Calculated properties

Q: What does r2SCAN give for CdMgZn₃O₅ (#1) (+1.2% [010] uniaxial strain)?
A: The volume is 12.7 Å³ per atom.

Q: What does r2SCAN give for Cu₆S₅Se (#160)?
A: The volume is 17.7 Å³ per atom.

Task: estimate the MACE-MPA-0 (machine-learned potential) result for Mg₆O₅Se (#12).
Answer: volume 11.4 Å³ per atom

Task: estimate the r2SCAN result for R-niobium(V) oxide (+1% isotropic strain within the (010) plane).
Answer: volume 14.2 Å³ per atom
Measurements on unstrained Nb2O5 (C2/m) find a volume of 14.64 Å³/atom (diffraction).

Task: estimate the r2SCAN result for Sc₄Ag₂NiAl (#166).
Answer: volume 18.8 Å³ per atom

Q: What does r²SCAN+D3(BJ) give for C16H6N4O4 (P21)?
A: The volume is 10.5 Å³ per atom.
In the lab, it shows a volume of 10.83 Å³/atom (100 K, diffraction).

Task: estimate the PET-OMat-S (machine-learned potential) result for In₂Ga₅As₆Sb (#160).
Answer: volume 26.4 Å³ per atom

Q: What does r2SCAN give for NbVRu₄Zn₂ (#123) (+0.5% [110] uniaxial strain)?
A: The volume is 14.0 Å³ per atom.

Task: estimate the r2SCAN result for MgCd₃S₂TeSe (#6).
Answer: volume 27.9 Å³ per atom

Task: estimate the r2SCAN result for In₃AlGa₂As₃Sb₃ (#157).
Answer: volume 28.8 Å³ per atom

Task: estimate the MACE-MPA-0 (machine-learned potential) result for Ca₂Ag₈BiSb (#115).
Answer: volume 22.0 Å³ per atom

Task: estimate the r2SCAN result for ordered In₀.₅Ga₀.₅F₃ (#148).
Answer: volume 12.9 Å³ per atom

Task: estimate the PBEsol result for MoAu4 (I4/m).
Answer: volume 16.6 Å³ per atom

Q: What does r2SCAN give for Tl₂SCl₄Br₂ (#139)?
A: The volume is 27.5 Å³ per atom.

Task: estimate the rVV10 result for C₁₆H₁₀ZnN₄O₂ (#2) (at 3 gigapascals).
Answer: volume 8.8 Å³ per atom

Task: estimate the HISS+SOC result for Nb₈Ni₃Pd (#12).
Answer: volume 15.6 Å³ per atom

Q: What does LDA give for Sr₅Ag (#123)?
A: The volume is 39.4 Å³ per atom.

Q: What does PET-OMat-S (machine-learned potential) give for Nb₂TiN₃ (#71) (+3% isotropic strain within the (100) plane)?
A: The volume is 10.9 Å³ per atom.

Task: estimate the PBEsol result for MgBeZn₄S₆ (#8).
Answer: volume 18.8 Å³ per atom

Task: estimate the SevenNet-0 (machine-learned potential) result for Li₃ScBi₂ (#164).
Answer: volume 21.1 Å³ per atom

Q: What does PBEsol give for FeNi₄PdSb (#123)?
A: The volume is 13.3 Å³ per atom.

Task: estimate the PBEsol result for Cu₂Ga₂S₃Te (#5).
Answer: volume 20.2 Å³ per atom

Q: What does r2SCAN give for Ru₂BC₃ (#42)?
A: The volume is 9.0 Å³ per atom.

Task: estimate the r2SCAN result for Cu₃AlTe₄ (#121) (+2% [001] uniaxial strain).
Answer: volume 26.2 Å³ per atom